Computed values

* ZnGeN2 (space group R-3m, #166): DFT (r2SCAN) reflectance at 589 nm 47.69 %, extinction coefficient at 589 nm 1.663, refractive index at 193 nm 1.581; vs measured: ZnGeN2 (alloy, P63mc): refractive index 2.35 (film, at 632.8 nm, rutile prism coupling)
* Ru2AgCu5 (space group P3m1), +1.5% uniaxial strain along [0001]: DFT (PBEsol) reflectance at 589 nm 67.92 %, refractive index at 589 nm 2.470, extinction coefficient at 589 nm 4.330, refractive index at 193 nm 0.985, extinction coefficient at 193 nm 1.837
* GeS (space group Pmma, #51): rev-vdW-DF2 reflectance at 589 nm 20.45 %, refractive index at 589 nm 2.618, extinction coefficient at 589 nm 0.270, refractive index at 193 nm 1.508, extinction coefficient at 193 nm 2.445; vs measured: GeS (Pnma): refractive index 3.5 (single crystal, 298 K, zero-frequency limit, electronic part only)
* Ag3GeS4 (space group Pmn2_1, #31), +1% uniaxial strain along [001]: DFT (r2SCAN) reflectance at 589 nm 13.11 %, refractive index at 589 nm 2.116, extinction coefficient at 589 nm 0.178, refractive index at 193 nm 2.264, extinction coefficient at 193 nm 1.373
* K2CuAuI6 (space group I4/mmm, #139): hybrid DFT (HSE06) (remark: doubtful: the result may have an error that comes from the set-up or the analysis) reflectance at 589 nm 34.17 %
* NbCoPtAl (space group F-43m, #216): DFT (r2SCAN) reflectance at 589 nm 52.00 %, refractive index at 589 nm 4.621, extinction coefficient at 589 nm 2.629, refractive index at 193 nm 2.065, extinction coefficient at 193 nm 2.392
* Pd6Cu2B (space group Fm-3m, #225), +2% biaxial strain in the (001) plane: DFT (PBEsol) reflectance at 589 nm 64.44 %, refractive index at 589 nm 2.079, extinction coefficient at 589 nm 3.730, refractive index at 193 nm 1.540, extinction coefficient at 193 nm 1.569
* Ba2FePbS6 (space group P4/mmm, #123): DFT (r2SCAN) reflectance at 589 nm 39.96 %, extinction coefficient at 589 nm 1.959, refractive index at 193 nm 1.809, extinction coefficient at 193 nm 1.481
* ZnTi2O4 (space group Cmcm, #63), on the lattice of ZnAl2O4: DFT (r2SCAN) reflectance at 589 nm 48.75 %, refractive index at 589 nm 1.423, extinction coefficient at 589 nm 2.288, refractive index at 193 nm 2.200, extinction coefficient at 193 nm 0.900
* Sc2Ru6C (space group Fm-3m): DFT (r2SCAN) reflectance at 589 nm 61.51 %, refractive index at 589 nm 3.283, extinction coefficient at 589 nm 3.972, refractive index at 193 nm 1.425, extinction coefficient at 193 nm 2.213
* InB2 (space group P6/mmm): DFT (PBEsol) reflectance at 589 nm 92.96 %, extinction coefficient at 589 nm 5.239, refractive index at 193 nm 2.082, extinction coefficient at 193 nm 3.020
* CoTi3Cu4 (space group P4mm, #99), +1.8% shear strain between [110] and [001]: DFT (r2SCAN) reflectance at 589 nm 61.21 %, refractive index at 589 nm 2.671, extinction coefficient at 589 nm 3.750, refractive index at 193 nm 1.027, extinction coefficient at 193 nm 1.930